Calculated properties

KGaSe₂ (I4/mcm, #140); evGW0 from r2SCAN; least direct gap by evGW0 4.12 eV
Be₂GeSiN₄ (Pmn2₁, #31); evGW0 from r2SCAN; least direct gap by evGW0 6.65 eV
chalcopyrite AgAlS₂; evGW0 from r2SCAN; least direct gap by evGW0 3.67 eV [experiment: band gap = 3.13 eV (chalcopyrite)]
NaLi₅O₃ (P4/nmm, #129); evGW0 from r2SCAN; least direct gap by evGW0 7.96 eV
Na₂GeO₃ (Cmc2₁, #36); evGW0 from r2SCAN; least direct gap by evGW0 6.99 eV
ordered Ge₀.₇Si₀.₃O₂ (Cmmm, #65); evGW0 from r2SCAN; least direct gap by evGW0 5.81 eV
SbAsSeS₂ (P2₁/c, #14); evGW0 from r2SCAN; least direct gap by evGW0 2.81 eV
Li₃MgCd₂Te₃Br₃ (Pmn2₁, #31); evGW0 from r2SCAN; least direct gap by evGW0 2.98 eV
CaSnTe₂ (P4/mmm, #123); evGW0 from r2SCAN; least direct gap by evGW0 0.63 eV
GeWSiN₄ (R3m, #160); evGW0 from r2SCAN; least direct gap by evGW0 3.11 eV
TiV₂O₇ (Pa3̄, #205); evGW0 from r2SCAN; least direct gap by evGW0 4.15 eV
ordered Ge₀.₅Si₀.₅ (P3₁12, #151); evGW0 from r2SCAN; least direct gap by evGW0 2.44 eV
LiMg₃InTeSe₄ (P1, #1); evGW0 from r2SCAN; least direct gap by evGW0 3.87 eV
hafnon (HfSiO₄); evGW0 from r2SCAN; least direct gap by evGW0 8.96 eV
ordered In₀.₅Ga₁.₅O₃ (P1̄, #2); evGW0 from r2SCAN; least direct gap by evGW0 4.66 eV [experiment: In0.5Ga1.5O3 (alloy, monoclinic beta-Ga2O3 type (dominant), C2/m): band gap = 4.55 eV (film)]
α-quartz SiO₂ (P3₂21, #154); evGW0 from r2SCAN; least direct gap by evGW0 10.46 eV [experiment: SiO2 (P42/mnm): optical gap = 8.75 eV (single crystal, 290 K, optical absorption threshold)]
Bi2Te3 (R-3m); evGW0 from r2SCAN; least direct gap by evGW0 1.45 eV [experiment: smallest direct gap = 0.18 eV]
Mg₉Zn₂As₄Te₅ (R3̄m, #166); evGW0 from r2SCAN; least direct gap by evGW0 2.31 eV
InGaS₃ (P6₁, #169); evGW0 from r2SCAN; least direct gap by evGW0 3.69 eV [experiment: band gap = 2.73 eV (imaging spectroscopic ellipsometry)]
LiTa₅O₁₃ (Pmc2₁, #26); evGW0 from r2SCAN; least direct gap by evGW0 4.74 eV
Cs₂LiGe₃As (P2₁3, #198); evGW0 from r2SCAN; least direct gap by evGW0 2.90 eV
LaVO4 (P21/c); evGW0 from r2SCAN; least direct gap by evGW0 6.36 eV
Mg2SeS (Pmc21); evGW0 from r2SCAN; least direct gap by evGW0 5.24 eV
TlBa₂LaHf₄O₁₂ (Pm, #6); evGW0 from r2SCAN; least direct gap by evGW0 5.58 eV
CaIn2O4 (Fd-3m); evGW0 from r2SCAN; least direct gap by evGW0 4.25 eV [experiment: CaIn2O4 (Pnma): band gap = 3.2 eV (powder, approximate, RuO2-loaded photocatalyst)]
Zn₃MoN₄ (Pmn2₁, #31); evGW0 from r2SCAN; least direct gap by evGW0 3.78 eV
Li9MoN5 (I-4); evGW0 from r2SCAN; least direct gap by evGW0 4.26 eV
chalcopyrite LiInS₂; evGW0 from r2SCAN; least direct gap by evGW0 4.08 eV [experiment: LiInS2 (orthorhombic, Pna21): band gap = 3.57 eV]
MgAl₃PTe₄ (P1, #1); evGW0 from r2SCAN; least direct gap by evGW0 3.37 eV
Zn4Be16Se19 (I-4); evGW0 from r2SCAN; least direct gap by evGW0 3.93 eV
LiSb₃O₈ (Immm, #71); evGW0 from r2SCAN; least direct gap by evGW0 3.25 eV
Be2GeSiAs4 (I-4); evGW0 from r2SCAN; least direct gap by evGW0 2.02 eV